| Crystal | Space group | Case | Functional | Remark | Result | experimental value |
|---|---|---|---|---|---|---|
| scheelite-type YAsO4 | I41/a | (001) surface, 11.1 Å film | DFT (r2SCAN) | - | computed minimum direct band gap 4.575 eV | - |
| BiF<sub>5</sub> | I4/m | - | r2SCAN+D3(BJ) | - | mean clamped-ion dielectric constant 2.445; directionally averaged long-wavelength refractive index 1.564; n<sub>e</sub> − n<sub>o</sub> 0.035 | - |
| SnGeSi<sub>2</sub>O<sub>8</sub> | P1 | - | DFT-PBEsol | - | average nearest-neighbor distance around Ge (CN = 5) 2.026 Å | - |
| antifluorite PtK<sub>2</sub>Br<sub>6</sub> | - | Se substituting for Br, 1 of 24 replaced | DFT (LDA) | - | total spin magnetic moment of the cell 1 μ_B; highest spin magnetic moment among all atomic sites 0.441 μ_B | - |
| AgNb<sub>3</sub> | P2/m | neutral Nb monovacancy (site 1 of 2), 32 atoms per supercell | DFT (r2SCAN) | - | N(E) within ~0.4 eV of E<sub>F</sub> 0.834 states/eV per atom | - |
| Zn<sub>2</sub>MgO<sub>3</sub>(11-20) surface | P3m1 | 4.9 Å thick film | r2SCAN+D3(BJ)-ATM | - | ionisation energy 5.76 eV | - |
| Sb<sub>2</sub>Se<sub>2</sub>Te | R3m | 2D form, 2-layer-thick film | PBE+D3(BJ) | - | effective mass of electrons 0.11 m_e | - |
| KLaTi2O6 | I-42m | - | r2SCAN+rVV10 | - | average volume per atom 11.8 Å³ per atom | - |
| WMoPb<sub>2</sub>O<sub>8</sub> | I-4 | - | DFT-PBE | - | computed bandgap 2.96 eV | - |
| Ni(1 1 1) surface | - | 4.0 Å thick film | DFT-PBE | - | magnetic moment 0.72 μB/atom | - |
| Li2TaNbO6 | R3 | Pd substituting for Li (site 1 of 2), 1 in 8 | DFT-PBE | - | lattice parameter along the a axis 5.229 Å; unit cell dimension c 14.04 Å; mean dopant–neighbour distance over the 6 closest atoms 2.348 Å; per-atom volume change ΔV/V<sub>0</sub> 2.126 % | - |
| FeCo | Cmmm | - | DFT-PBEsol | - | average volume per atom 10.9 Å³ per atom | FeCo (Pm-3m): volume 11.66 Å³/atom (diffraction) |
| CoMnTaSc(1 1 0) surface | P4mm | 4.3 Å thick film | DFT-PBEsol | doubtful | work function 3.76 eV | - |
| ScLa<sub>3</sub>(0001) surface | P6<sub>3</sub>/mmc | 8.5 Å thick film | DFT-PBE | - | work function 3.21 eV | - |
| Pt<sub>2</sub>Si<sub>3</sub> | P6<sub>3</sub>/mmc | - | DFT-PBE | - | N(E) within ~0.4 eV of E<sub>F</sub> 0.278 states/eV per atom | - |
| In<sub>5</sub>AsSb<sub>4</sub> | R3m | - | AM05 | - | formation energy per atom -0.12 eV/atom | - |
| β-GaS | - | - | PBE+D3(BJ) | - | average volume per atom 21.6 Å³ per atom | volume 21.57 Å³/atom (diffraction) |
| W<sub>2</sub>S<sub>3</sub>Se | P3m1 | I substituting for S (site 3 of 3), 1 of 12 replaced | DFT (r2SCAN) | doubtful: it includes the strain energy of another functional's geometry | substitution energy E<sub>sub</sub> 2.68 eV | - |
| B4Sb3As | P-43m | - | hybrid DFT (HSE06) | doubtful: it includes the strain energy of another functional's geometry | enthalpy of mixing ΔH<sub>mix</sub> from the F-43m end members BSb and BAs 50.15 meV per atom | - |
| Al3AsSb2 | P3m1 | neutral Al interstitial, 36-atom cell, from the pure elements | PET-OMat-S (machine-learned potential) | - | ΔE<sub>f</sub> 2.01 eV | - |
| ZnCdSb<sub>4</sub>(1 1 0) surface | F222 | 4.6 Å thick film | DFT-PBE | - | avg. NN distance r<sub>NN</sub> 2.775 Å; height difference between the highest and lowest nuclei in the film 3.270 Å; minimum interatomic distance 2.708 Å | - |
| AlMg(10-10) surface | R-3m | 5.3 Å thick film | DFT (LDA) | - | work function 3.74 eV | - |
| Hg3Li | P63/mmc | (0001) surface, 7.2 Å film | DFT-PBE | - | avg. NN distance r<sub>NN</sub> 3.125 Å; height difference between the highest and lowest nuclei in the film 5.302 Å; minimum interatomic distance 2.962 Å | - |
| NbO<sub>2</sub> | P6<sub>3</sub>/mmc | 2D form, 3-layer-thick film | DFT (LDA) | - | work function 7.39 eV | - |